First-principles data

compound, symmetry, case, theory, remark, result, experimental value
zirconium(IV) silicate (ZrSiO4), #4, -, PBE, -, volume 18 Å³ per atom, ZrSiO4 (I41/amd): volume = 10.91 Å³/atom (diffraction)
FeCoPtNi, #47, -, r2SCAN, -, density of states within about 0.2 eV of the Fermi level 0.505 states/eV per atom; mean Fermi velocity 4.690 10⁵ m/s; spin polarisation near the Fermi level -44.10 %; largest spin moment on one atom 3.125 μB, -
HfGeZr2S8, #21, -, PBE, -, energy of formation -1.1 eV per atom, -
GaAlNP, #156, "+1.6% biaxial strain parallel to (0001), zero out-of-plane strain", PBE, -, mean distance to the nearest neighbour 2.078 Å; shortest distance from N to its first shell of neighbours 1.912 Å; longest distance from N to its first shell of neighbours 2.139 Å, -
BaSnTe2, R-3m, -, MACE-MPA-0 (machine-learned potential), -, bulk modulus 33 GPa, -
HfZrWNb2N5, #44, -, PW91, -, density of states within about 0.2 eV of the Fermi level 0.351 states/eV per atom, -
SnHg3S3Te, #25, -, PBE, -, calculated band gap 0.0 eV, -
Mg2Cd2Se3Te, #8, -, PBE+D3(BJ), doubtful, hole mass (harmonic mean over directions) 0.364 m_e, -